Computed values

* ditantalum pentoxide (C2, monoclinic): r2SCAN density 9.34 g/cm^3, ΔE vs. competing phases 413 meV atom⁻¹, energy of cohesion 6.98 eV atom⁻¹; vs experimental value: Ta2O5 (phase not stated): cohesive energy 7.16 eV per atom (atomization enthalpy at 298 K, from measured heats, thermochemical cycle); Ta2O5 (rhombic): density 8.2 g/cm³
* NaNi2O4 (I41/amd, tetragonal): r2SCAN formation energy per atom -1.16 eV atom⁻¹
* Th3MnBi4N2 (P4/nmm, tetragonal): r2SCAN formation energy per atom -1.04 eV atom⁻¹
* La3CI6 (P-1, triclinic): r2SCAN r2SCAN electronic dielectric constant 4.95
* manganese thiochromite (Imma, orthorhombic): r2SCAN max. atomic moment 4.16 Bohr magnetons, magnetization 0.47 T, magnitude of the spin polarization at the Fermi level 100 %, lowest energy among non-FM spin configurations, referenced to FM -6 meV per magnetic atom; vs experimental value: MnCr2S4 (Fd-3m): ordered moment 4.7 μB (powder, for Mn, 4.2 K, neutron diffraction), net moment 0.176 μB/atom (roughly, in a non-collinear structure of the Yafet–Kittel type, at 1.8 K, by SQUID magnetometry, on a single crystal)
* RbLu2TaO6 (Cm): r²SCAN+rVV10 volume 13.2 Å3/atom
* YAsTe (Pnma, orthorhombic): PBE density 6.33 g/cm^3, ΔE vs. competing phases -45 meV atom⁻¹, energy of cohesion 4.39 eV atom⁻¹
* WB2PS3 (P-3m1): r²SCAN+rVV10 total magnetic moment per atom 0.00 Bohr magnetons per atom
* Ti2CS (P63/mmc, hexagonal): PBE density 4.64 g/cm^3, ΔE vs. competing phases -112 meV atom⁻¹, energy of cohesion 6.64 eV atom⁻¹, density of states at the Fermi energy 0.24 per eV per atom; vs experimental value: density 4.62 g/cm³ (theoretical density from lattice parameters)
* Fe2Cr3O12 (R32), element: Li: r²SCAN+U average lithium insertion voltage 3.23 V, Li insertion capacity 57 mAh/g
* (SCl3)(SO3Cl) (P-1, triclinic): r²SCAN+D4 volume 20.8 Å3/atom
* potassium magnesium trichloride (P4/mbm, tetragonal): G0W0@r²SCAN theoretical smallest vertical QP gap minus fundamental QP gap (G₀W₀ without e–h interaction) 0.29 eV
* BaIn2SiS6 (Cc, monoclinic): r²SCAN+rVV10 density 3.81 g/cm^3, ΔE vs. competing phases 47 meV atom⁻¹, energy of cohesion 4.21 eV atom⁻¹
* Fe2O(AsO4) (C2/c): r²SCAN+U theoretical direct gap Eg^dir 1.02 eV
* MnFe2Co3 (P-3m1, trigonal): r2SCAN density 8.27 g/cm^3, ΔE vs. competing phases -5 meV atom⁻¹, energy of cohesion 4.68 eV atom⁻¹, density of states at the Fermi energy 0.15 per eV per atom
* AgSi2BP4 (I-42m, tetragonal): HSEsol total magnetic moment per atom 0.00 Bohr magnetons per atom
* CsAgBr3 (I4/mmm, tetragonal): HSEsol theoretical band-gap energy 0.15 eV
* VCoSbAs (P3m1, trigonal): r2SCAN density 7.51 g/cm^3, energy of cohesion 3.95 eV atom⁻¹, density of states at the Fermi energy 0.333 per eV per atom
* LaAlCO (P4/nmm, tetragonal): r²SCAN+D4 density 5.37 g/cm^3, ΔE vs. competing phases 104 meV atom⁻¹
* UBC (Pnma), compare: structure: PBE Eg (PBE) 0.00 eV
* strontium triarsenide (C2/m, monoclinic): r²SCAN+rVV10 volume 25.0 Å3/atom
* Ge2ON2 (Cmc21, orthorhombic): r²SCANh formation energy per atom -0.67 eV atom⁻¹
* ScB2C4 (Pmc21): PBE density 2.92 g/cm^3, ΔE vs. competing phases 96 meV atom⁻¹, energy of cohesion 7.13 eV atom⁻¹, density of states at the Fermi energy 0.19 per eV per atom
* Ba2MnSbO6 (I4/mmm, tetragonal): r²SCAN+U density 6.74 g/cm^3
* GdCrO3 (Pnma): PBE+U volume 11.5 Å3/atom; vs experimental value: volume 11.13 Å³/atom (diffraction)
* FeHfTa4O13 (Cm, monoclinic): PBE density 7.25 g/cm^3, ΔE vs. competing phases 33 meV atom⁻¹, energy of cohesion 7.17 eV atom⁻¹, density of states at the Fermi energy 0.25 per eV per atom
* RbReO4 (I41/a): r²SCAN+rVV10 K0 27 GPa; vs experimental value: bulk modulus 19.5 GPa (synchrotron powder XRD in a diamond-anvil cell)
* cubic RbPbBr3 (Pm-3m): r²SCAN+rVV10 total magnetic moment per atom 0.00 Bohr magnetons per atom
* PbFeO3 (R3, rhombohedral): r2SCAN total magnetic moment per atom 0.00 Bohr magnetons per atom
* SrScCl5 (P21/c): r2SCAN formation energy per atom -2.59 eV atom⁻¹
* VOsSi (Pnma), no spin: r2SCAN rigidity modulus 83 GPa, Young's modulus 223 GPa
* spinel zinc thiochromite: HSE06 HSE06 band gap reduction on ferromagnetic spin alignment 0.71 eV, HSE06 energy gap of the FM spin configuration 1.68 eV